crystal	symmetry	system	theory	remark	result	experiment
alpha-CF₄	-	at a pressure of 3 GPa	rVV10	-	volume 10.6 Å³ per atom	CF4 (C2/c) at ambient pressure: volume = 13.32 Å³/atom (diffraction)
Ru₆Cd₅P	Immm	-	HISS	-	theoretical band gap 0.00 eV	-
MgPtNiIn	F4̄3m	at a pressure of 8 GPa	WC	-	density of states within about 0.2 eV of the Fermi level 0.488 states/eV per atom; mean Fermi velocity 6.907 10⁵ m/s	-
AuAg₄CuSn₄	Pm	biaxial ε∥ = -1%, (001) plane	DFT (PBEsol)	doubtful	density of states within about 0.2 eV of the Fermi level 0.328 states/eV per atom	-
BaSrCa2Se8	P422	-	DFT (PBEsol)	-	lowest optical phonon at the zone centre (negative if imaginary) 30.74 cm⁻¹	-
C6H4BCl3N2S	C2/m	-	r2SCAN+D3(BJ)+SOC	-	energy of formation -0.29 eV per atom	-
VCoSi	F4̄3m	-	r2SCAN+rVV10	-	mean electron mass 0.38 electron masses	-
BeMn₃Te₄	P4̄m2	+2.25% uniaxial deformation along [110]	DFT (r2SCAN)	-	hole mass (harmonic mean over directions) 0.771 m_e; largest spin moment on one atom 4.366 μB; energy relative to the unstrained cell 1.320 meV/atom; uniaxial stress, positive in tension 0.679 GPa	-